Simulation summary

| Crystal | Symmetry | Case | Method | Remark | Result | measured |
|---|---|---|---|---|---|---|
| Ti₂LaKO₆ | No. 44 | - | N12 | - | computed widest gap near the Fermi level 1.890 eV; computed gap between filled and empty levels 1.890 eV | - |
| HgCd₂SeTe₂ | No. 156 | - | HISS | - | computed widest gap near the Fermi level 0.643 eV; computed gap between filled and empty levels 0.643 eV | - |
| CoC4N2H8O4 | C2/m | - | rVV10 | doubtful | computed widest gap near the Fermi level 0.638 eV | - |
| B-Nb2O5 | C2/c | Lu substituting for Nb, 1 in 8 | DD-r2SCANH | doubtful | computed widest gap near the Fermi level 1.779 eV | undoped Nb2O5 (amorphous): band gap = 3.4 eV |
| ZnIn2S2Se2 | P1 | Cl substituting for S (site 2 of 2), 1 in 10 | DFT-HSE06 | - | computed widest gap near the Fermi level 2.013 eV; computed gap between filled and empty levels 0.000 eV | - |
| AgCaAsO₄ | No. 82 | Sr_Ca, 1 in 4 | DFT-HSE06 | - | computed widest gap near the Fermi level 3.372 eV; computed gap between filled and empty levels 3.372 eV | - |
| γ-tungstic oxide | - | Ir_W (site 2 of 2), 1 in 8 | DFT (LDA) | doubtful: the moment doesn't fit the electron count, so bands are partly filled on this k-mesh | computed widest gap near the Fermi level 0.485 eV; computed gap between filled and empty levels 0.000 eV | undoped WO3 (P21/c): band gap = 2.7 eV (indirect) |
| Na3MoO3F3 | R3 | neutral F vacancy, 30-atom cell | r2SCAN+rVV10 | - | computed widest gap near the Fermi level 2.767 eV; computed gap between filled and empty levels 0.453 eV | - |
| chalcopyrite ZGP | No. 122 | Se_Ge, 10% Se | evGW0@r2SCAN | - | computed widest gap near the Fermi level 0.942 eV; computed gap between filled and empty levels 0.942 eV | undoped ZnGeP2 (I-42d): band gap = 2.0 eV (single crystal, absorption edge and electroreflectance) |
| delafossite silver aluminum oxide | No. 166 | Ir_Al, 1 in 7 | WC | - | computed widest gap near the Fermi level 0.624 eV; computed gap between filled and empty levels 0.624 eV | undoped AgAlO2 (3-layer polytype, R-3m): band gap = 3.2 eV (powder, diffuse reflectance) |
| SnSrS₃ | No. 148 | - | RS-DDH | - | computed widest gap near the Fermi level 2.873 eV; computed gap between filled and empty levels 2.873 eV | - |
| Ba₂In₂O₅ (barium indate) | No. 46 | P_O (site 2 of 3), 1 in 20 | DD-RSH-CAM | - | computed widest gap near the Fermi level 2.400 eV; computed gap between filled and empty levels 2.400 eV; net spin moment of the cell 1 μB; largest spin moment on one atom 0.502 μB | Ba2In2O5 (Ima2): optical gap = 2.94 eV (at an unstated temperature, by diffuse reflectance spectroscopy, on a polycrystal) |